Experiment gives TaN (phase not stated) a formation enthalpy of -243.3 kJ/mol (298 K).
Task: estimate the AM05 result for WC-type TaN.
Answer: ΔHf -1.47 eV atom⁻¹

Task: estimate the SCAN result for B5N3Sb2 in R3m.
Answer: density of states N(E) averaged over approximately EF ± 0.2 eV 0.163 states/eV per atom

Task: estimate the GW (G0W0@PBE) result for Ba2SrO3 in P-3m1.
Answer: calculated direct gap Eg,dir 3.795 eV

Task: estimate the DFT-LDA result for Zn3GeO4 in R3m.
Answer: ΔHf -1.44 eV atom⁻¹

Q: What does LDA (VWN) give for TaZr2W4Al in P4/mmm?
A: The density of states N(E) averaged over approximately EF ± 0.2 eV is 1.040 states/eV per atom.

Q: What does DFT-LDA give for ordered MgCl1.5Br0.5 in P3m1?
A: The lowest optical-branch frequency at the BZ center (negative for an imaginary mode) is 30.96 1/cm.

Task: estimate the DFT (PBE) result for Ga2AlP3 in I-4m2 (external pressure of 4 GPa).
Answer: atomic volume 19.9 Å³/atom

Task: estimate the DFT (PBEsol) result for CdBe2N2 in P-3m1 (same cell size and shape as MgBe2N2).
Answer: lowest optical-branch frequency at the BZ center (negative for an imaginary mode) 214.3 1/cm, one-third of the trace of the high-frequency dielectric tensor 6.096, direction-averaged n(0) 2.469 and birefringence Δn (ne − no) 0.221

Task: estimate the MACE-MPA-0+D3(BJ) (machine-learned potential) result for TiSiC2 in P3m1 (-1.5% (11-20) biaxial strain).
Answer: atomic volume 11.3 Å³/atom

When SrTiO3 (cubic perovskite, Pm-3m) is measured, the highest zone-centre phonon is 546 cm⁻¹ (earlier experimental reports).
Task: estimate the PET-OMat-S (machine-learned potential) result for tetragonal SrTiO3 (remark: without LO-TO splitting).
Answer: highest-frequency Γ mode without LO–TO splitting 791 1/cm

Q: What does MACE-MPA-0 (machine-learned potential) give for Pb3Sn2S2Se3 in R3m ((001) plane strained biaxially by +3%, remaining dimensions unchanged)?
A: The strain energy per atom is 8.488 meV per atom and the half-trace of the in-plane stress tensor (compression negative) is 1.697 GPa.

Task: estimate the DFT (PBEsol) result for Sc2Y2AlN5 in C2/m.
Answer: atomic volume 11.9 Å³/atom